Simulation summary

MgCdZn₄S₆ in P3m1; WC; calculated band gap: 1.57 eV
Al₅P₂AsSb₂ in R3m; HSE; calculated band gap: 1.11 eV
Si₃C in P3m1, at 20 GPa; HSE; calculated band gap: 0.00 eV
Mg₂ZrN₂ in P3̄m1, [0001] axis strained uniaxially by -3%; HSE; calculated band gap: 0.00 eV
Ti₃Ge in Pm3̄n; HSE; calculated band gap: 0.00 eV
Zr₅RuAl₄ in P4/mmm; r2SCAN+D3(BJ); calculated band gap: 0.00 eV
Sc₄SbS₄ in I4/m; HISS+SOC; calculated band gap: 0.00 eV
CoGa₂Se₄ in I4̄2m, (001) biaxial strain, ε = +1.5%; TASK; calculated band gap: 1.27 eV
PbHg₂ZnTe₃S in Pmm2; PBE0; calculated band gap: 1.66 eV
HfZr3CN3 in Pm-3m; r2SCAN-L; calculated band gap: 0.00 eV
GeSiC₂ in P6̄m2, [112̄0] axis strained uniaxially by -0.5%; HSE06+D3(BJ); calculated band gap: 2.11 eV
Na₃LiTe₂ in P4̄m2; DD-PBE0; calculated band gap: 3.50 eV
CuAgSn2N2O2 in Pm; PBEsol+D3(BJ); calculated band gap: 0.00 eV
Cu₅Ge in C2/m; HSE; calculated band gap: 0.00 eV
K₂Na₂SiO₄ in C2/m; TASK; calculated band gap: 3.28 eV
NaMg2AlTe4 in I-42m; GGA-PBEsol; calculated band gap: 2.15 eV
MoRu2Ni in P-6m2, at 1.5 GPa; HSEsol; calculated band gap: 0.00 eV
AgAlSe₂ in P4̄m2, (001) biaxial strain, ε = +0.75%; HSE; calculated band gap: 1.80 eV; vs observed: unstrained AgAlSe2 (I-42d): band gap 2.55 eV
Ba2Y2Ag2S2TeSe3 in Cm; r²SCAN; calculated band gap: 1.44 eV
TiS₃ in Cmcm; HSEsol; calculated band gap: 0.94 eV; vs observed: TiS3 (P21/m): band gap 1.0 eV
HgSc₂Se₄ in P4̄2m, lattice fixed to that of HgGa₂Se₄; B1WC; calculated band gap: 1.56 eV
CdI2-type HfSe₂, [0001] axis strained uniaxially by +2%; r2SCAN+D3(BJ) (remark: doubtful: two programs disagree under rev-vdW-DF2); calculated band gap: 0.81 eV; vs observed: unstrained HfSe2 (1T octahedral layered, P-3m1): band gap 1.13 eV
Ba₂TeO in P4/mmm; revPBE0; calculated band gap: 2.72 eV; vs observed: Ba2TeO (P4/nmm): optical gap 2.93 eV (for light polarised perpendicular to c, at an unstated temperature, by optical absorption, on a thin flake of a single crystal)
MgHfO₃ in Cmcm; r2SCAN+D3(BJ); calculated band gap: 3.97 eV